DFT results

When Y10PN in P2/m (+3% biaxial strain in the (001) plane) is calculated with DFT-PBEsol (remark: without LO-TO splitting), the highest zone-center phonon is 372 cm-1.
When MnGa4 in Im-3m (+1% biaxial strain in the (111) plane) is calculated with DFT-PBEsol, the magnetic moment is 0.00 μB/atom.
When ordered Sr0.25Ca0.75Cl2 in Pm-3m is calculated with mBEEF, the computed band gap is 5.82 eV.
We ran DFT-HSE06 on CdAg2SnTe4 in I-42m and found that its formation energy is -0.32 eV/atom.
We ran DFT-HSE06 on Na3LuBr6 in R3 and found that its lowest optical phonon at the zone centre (negative if imaginary) is 46.87 cm⁻¹.
When MoTlOCl4 in C2 (-1.5% biaxial strain in the (100) plane) is calculated with r2SCAN+rVV10, the largest spin moment on one atom is 0.468 μB, the energy relative to the unstrained cell is 1.740 meV/atom and the mean in-plane stress, positive in tension is -0.819 GPa.
We ran DFT (LDA) on AgCuSb in F-43m (-4.5% biaxial strain in the (001) plane) and found that its density of states within about 0.2 eV of the Fermi level is 0.350 states/eV per atom and its mean Fermi velocity is 9.230 10⁵ m/s.
We ran DFT-PBEsol on beta′-MoO3 in P21/c (+6.75% shear strain between [010] and [001]) (remark: without LO-TO splitting) and found that its highest zone-center phonon is 1009 cm-1. When unstrained MoO3 (orthorhombic alpha, Pnma) is measured, the highest zone-centre phonon is 996 cm⁻¹ (300 K, micro-Raman).
When InAl2BAs4 in P3m1 is calculated with DFT-r2SCAN, the volume is 22.0 Å³/atom.
When La3O4Br in P4/mmm is calculated with DFT-PBEsol, the shear modulus (Hill average) is 18.71 GPa, the Young's modulus (Hill average) is 50.53 GPa, the elastic constant C11 is 148.9 GPa, the elastic constant C12 is 50.77 GPa and the elastic constant C13 is 22.05 GPa.
When ordered TiSnTe1.5S0.5Se2 in P1 (+1.2% shear strain between [010] and [001]) is calculated with DFT-HSE06, the computed smallest direct gap is 1.092 eV, the energy relative to the unstrained cell is 0.140 meV/atom and the shear stress is 0.112 GPa.
When ordered Na0.8Li0.2I in R-3m is calculated with DFT-r2SCAN, the electron effective mass is 0.29 m_e.
We ran DFT-HSE06 on Mo2PtNi in Pmmm and found that its density of states within about 0.2 eV of the Fermi level is 0.554 states/eV per atom and its mean Fermi velocity is 4.866 10⁵ m/s.
We ran MACE-MPA-0 (machine-learned potential) on MgScCu in Cmcm and found that its formation energy is -0.17 eV/atom.
When BaVNiP2 in I-4m2 is calculated with SevenNet-0 (machine-learned potential) (remark: without LO-TO splitting), the highest zone-center phonon is 322 cm-1.
When GaB3P4 in Cm is calculated with DFT-r2SCAN, the bulk modulus is 137 GPa.
We ran DFT-r2SCAN on antiperovskite Li3SH and found that its computed smallest direct gap is 5.530 eV.
We ran r2SCAN+rVV10 on Au6BSn2 in Fm-3m (on the lattice of Ni6BSn2) (remark: doubtful) and found that its density of states within about 0.2 eV of the Fermi level is 0.314 states/eV per atom.
We ran LAK on Zr2MoPt in Fm-3m and found that its formation energy is -0.60 eV/atom.
We ran PET-OMat-S (machine-learned potential) on dizirconium silicide (Zr2Si) in I4/mcm (+0.8% biaxial strain in the (001) plane) and found that its volume is 19.7 Å³/atom. As measured, unstrained Zr2Si (I4/mcm) has a volume of 19.29 Å³/atom (diffraction).
When Hg2Zn3STe4 in R3m is calculated with DFT-HSE06, the volume is 29.6 Å³/atom.
When ordered TaGe0.25Sn0.75 in Cm is calculated with DFT-r2SCAN, the lowest optical phonon at the zone centre (negative if imaginary) is 45.08 cm⁻¹.
When gallium mononitride (GaN) in R3m (at 5 GPa) is calculated with DFT-r2SCAN, the lattice constant a is 3.156 Å, the lattice constant c is 38.61 Å, the density is 6.262 g/cm³, the mean distance to the nearest neighbour is 1.931 Å, the shortest distance from Ga to its first shell of neighbours is 1.930 Å and the longest distance from Ga to its first shell of neighbours is 1.935 Å. In the lab, GaN (P63mc) at ambient pressure shows a density of 6.15 g/cm³ (298 K).
We ran DFT-r2SCAN on Ti6GaC in R-3 and found that its volume is 15.5 Å³/atom.